{"formula": "Ho2Pt2O7 pyrochlore", "xc": "r2SCAN meta-GGA", "volume [Å³/atom]": 11.9}
{"formula": "trigonal HfZr2N3", "sg": "P-3m1", "xc": "r2SCAN meta-GGA", "volume [Å³/atom]": 11.9}
{"formula": "orthorhombic BaB4S7", "sg": "Pmn2_1", "xc": "G0W0 from r²SCAN, before the exciton", "calculated G₀W₀ quasiparticle gap (excitonic effects neglected) [eV]": 4.20}
{"formula": "tetragonal cadmium indium telluride", "sg": "I-4", "case": "temperature: 300", "xc": "Boltzmann equation in PET-MAD, on a structure that the potential relaxed and DFT didn't", "proportion of lattice thermal conductivity due to interband phonon tunnelling at room temperature (Boltzmann transport, machine-learned interatomic potential) [%]": 1.45, "relative contribution of four-phonon processes to the scattering of heat-carrying modes at room temperature, from the Boltzmann transport equation with a machine-learned potential [%]": 11.6, "phonon mean free path at 50% cumulative lattice thermal conductivity at room temperature (BTE, machine-learning potential) [nm]": 69.3, "lattice thermal conductivity κa at room temperature (Boltzmann transport, ML potential) [W m⁻¹ K⁻¹]": 2.66, "lattice thermal conductivity κb at room temperature from BTE calculations with an ML potential [W m⁻¹ K⁻¹]": 2.66, "lattice thermal conductivity along the c axis at room temperature (BTE, MLIP) [W m⁻¹ K⁻¹]": 3.26, "observed": "thermal conductivity = 1.2 W/(m K) (300 K)"}
{"formula": "cubic LiSr4B3N6(211) surface", "sg": "Im-3m", "xc": "r²SCAN+rVV10", "remark": "may be polar", "surface energy γ [J/m^2]": 1.40}
{"formula": "Sc2MgIr3", "sg": "P-3m1", "xc": "r2SCAN meta-GGA", "formation energy from the elements [eV/atom]": -0.91}
{"formula": "orthorhombic Ta3GaSi", "sg": "Cmmm", "xc": "r2SCAN meta-GGA", "formation energy from the elements [eV/atom]": -0.52}
{"formula": "orthorhombic MgPt3O6", "sg": "Cmmm", "xc": "HSE06 hybrid DFT", "aa component of the lattice thermal conductivity tensor at room temperature (phonon Boltzmann equation, DFT-HSE06) [W m⁻¹ K⁻¹]": 33.62, "lattice thermal conductivity along the b axis at room temperature from the Boltzmann transport equation with HSE06 [W m⁻¹ K⁻¹]": 23.59, "HSE06 κph(300 K) along the crystallographic c axis from the Peierls–Boltzmann equation [W m⁻¹ K⁻¹]": 44.28, "phonon MFP at 50% of cumulative κL at room temperature from the HSE06 Boltzmann transport equation [nm]": 129.1, "κL,avg (300 K, isotopically pure, BTE, HSE06) [W m⁻¹ K⁻¹]": 34.28, "Γ_4ph/Γ_total of heat-carrying modes (300 K, BTE, HSE06) [%]": 7.7}
{"formula": "RbHg2In4", "sg": "Cmmm", "xc": "r²SCAN+rVV10", "bulk modulus B0 [GPa]": 34}
{"formula": "Sc2Rh3Zn", "sg": "P-3m1", "xc": "r2SCAN meta-GGA", "current spin polarisation (positive for majority spin) [%]": 0.00, "smallest principal plasma frequency [eV]": 4.46, "ħω_p (largest principal component) [eV]": 4.72, "ρ0λ [10⁻¹⁶ Ω m²]": 17.7, "(ρλ)_min (best transport axis) [10⁻¹⁶ Ω m²]": 17.2, "highest ρλ among the transport axes [10⁻¹⁶ Ω m²]": 18.8}
{"formula": "monoclinic Sr2Cu2ZrS5", "sg": "C2/m", "xc": "r2SCAN meta-GGA", "optical dielectric constant calculated with r2SCAN": 8.02}
{"formula": "zinc-blende CdS", "sg": "F-43m", "xc": "r²SCAN+rVV10", "bulk modulus B0 [GPa]": 63, "observed": "CdS (P63mc): bulk modulus = 62 GPa"}